Computed values

We ran r2SCAN+D3 on triphylite (LiFePO4) (remark: D3 may have made this false) and found that its spin moment of Fe is 3.39 μB. As measured, LiFePO4 (Pnma) has an ordered moment of 3.93 μB (olivine, single crystal, for Fe, 10 K, single-crystal neutron diffraction).

When orthorhombic FeSi2 is calculated with vdW-DF-cx, the spin moment of Fe is 0.00 μB.

We ran PBE+U on delafossite CuFeO2 and found that its spin moment of Fe is 3.89 μB. In the lab, CuFeO2 (R-3m) shows an ordered moment of 4.4 μB (for Fe, by neutron diffraction).

We ran RPBE on Fe1 Ge2 [I4/mcm, no. 140] and found that its spin moment of Fe is 1.66 μB. Experiment gives it an ordered moment of 1 μB (for Fe, 4.2 K, approximate).

We ran PBE0 on FeAl2O4 spinel and found that its spin moment of Fe is 3.31 μB.

We ran BEEF-vdW on spinel FeCr2S4 [Fd-3m] and found that its spin moment of Fe is 3.10 μB and its spin moment of Cr is 2.69 μB. Experiment gives it an ordered moment of 4.2 μB (powder, for Fe, neutron diffraction) and an ordered moment of 2.9 μB (for Cr, 4.2 K, neutron powder diffraction).

When orthorhombic LaFeO3 [Pnma] is calculated with B3LYP, the spin moment of Fe is 3.92 μB. As measured, LaFeO3 (Pnma) has an ordered moment of 4.65 μB (for Fe, 43 K, neutron powder diffraction).

When ε-FeSi [P213] is calculated with HSE, the spin moment of Fe is 2.05 μB.

We ran r2SCAN0 on PbFe12O19 [P63/mmc] and found that its spin moment of Fe is 4.07 μB and its spin moment of O is 0.38 μB.

When orthorhombic HoFeO3 is calculated with HSEsol (remark: 4f moments left out), the spin moment of Fe is 3.94 μB. Experimentally, it has an ordered moment of 4.6 μB (for Fe, neutron diffraction).

We ran BLYP on Fe2SiO4 [Pnma] and found that its spin moment of Fe is 3.34 μB. Experiment gives it an ordered moment of 4.4 μB (single crystal, for Fe, single-crystal neutron diffraction).

We ran r²SCAN on Fe1 Ge1 H6 O6 [P1, no. 1] and found that its spin moment of Fe is 3.48 μB.

When Ba1 Fe1 O10 Si4 [P4/ncc, no. 130] is calculated with BLYP, the spin moment of Fe is 3.33 μB.

We ran r2SCAN+rVV10 on berthierite (FeSb2S4) and found that its spin moment of Fe is 3.35 μB.

We ran OFR2 on filled skutterudite PrFe4P12 (remark: 4f moments left out) and found that its spin moment of Fe is 0.00 μB.

We ran GGA-PBE on ilmenite FeTiO3 [R-3, no. 148] and found that its spin moment of Fe is 3.38 μB. Experiment gives it an ordered moment of 4 μB (for Fe, approximate, neutron diffraction).

We ran revPBE on orthoferrite TmFeO3 (remark: 4f moments left out) and found that its spin moment of Fe is 3.58 μB.

We ran r2SCAN+D3 on inverse Heusler Fe2CoGa and found that its spin moment of Fe is 2.77 μB and its spin moment of Co is 1.52 μB.

When Fe2 Ge1 O4 [Fd-3m, no. 227] is calculated with vdW-DF2, the spin moment of Fe is 3.42 μB. When Fe2 Ge1 O4 (Fd-3m) is measured, the ordered moment is 3 μB (for Fe, give or take 0.1, in a non-coplanar order with six propagation vectors, by neutron diffraction, on a single crystal).

When As1 Fe2 [P4/nmm, no. 129] is calculated with r2SCAN+D3, the spin moment of Fe is 2.90 μB. Experimentally, it has an ordered moment of 1.28 μB (Cu2Sb type, for Fe, site M(I)).

We ran r²SCAN on tetragonal Fe2B [I4/mcm, no. 140] and found that its spin moment of Fe is 2.45 μB. When it is measured, the ordered moment is 1.9 μB (tetragonal CuAl2-type, for Fe).

We ran revPBE on Fe2 Ga1 Mn1 [Fm-3m, no. 225] and found that its spin moment of Fe is 0.00 μB and its spin moment of Mn is 2.38 μB.

We ran RPBE on FePS3 [C2/m] and found that its spin moment of Fe is 3.33 μB. Experiment gives FePS3 (C2/m) an ordered moment of 4.52 μB (monoclinic layered, single crystal, for Fe, 2 K, single-crystal neutron diffraction).

We ran BEEF-vdW on siderite (FeCO3) and found that its spin moment of Fe is 3.40 μB. As measured, it has an ordered moment of 5 μB (calcite type, for Fe, neutron diffraction).

When C3 Fe7 [Pnma, no. 62] is calculated with GGA-PBEsol, the spin moment of Fe is 1.73 μB.

When hexagonal FeGe is calculated with HSE, the spin moment of Fe is 2.94 μB. In experiments on it, the ordered moment is 1.7 μB (for Fe, roughly).

We ran rev-vdW-DF2 on L12 Fe3Pt [Pm-3m] and found that its spin moment of Fe is 2.70 μB and its spin moment of Pt is 0.40 μB. In experiments on Fe3Pt (Pm-3m), the ordered moment is 2.7 μB (Cu3Au type, for Fe, 4.2 K, atomically ordered) and the ordered moment is 0.5 μB (ordered fcc, for Pt).

We ran LAK on D03 Fe3Ga and found that its spin moment of Fe is 3.04 μB. In experiments on it, the ordered moment is 1.7 μB (for Fe).

When Fe2VSn [Fm-3m] is calculated with B3LYP, the spin moment of Fe is 2.58 μB and the spin moment of V is 0.00 μB.

We ran HSE on cementite (Fe3C) [Pnma, no. 62] and found that its spin moment of Fe is 2.92 μB.

When β-FeB [Pnma] is calculated with rev-vdW-DF2, the spin moment of Fe is 1.18 μB. Experiment gives it an ordered moment of 1.1 μB (for Fe, 4 K, magnetisation).

When L12 FeNi3 [Pm-3m, no. 221] is calculated with PBE+D3, the spin moment of Fe is 2.87 μB and the spin moment of Ni is 0.68 μB. Experimentally, it has an ordered moment of 2.97 μB (for Fe, neutron diffraction) and an ordered moment of 0.62 μB (for Ni, neutron diffraction).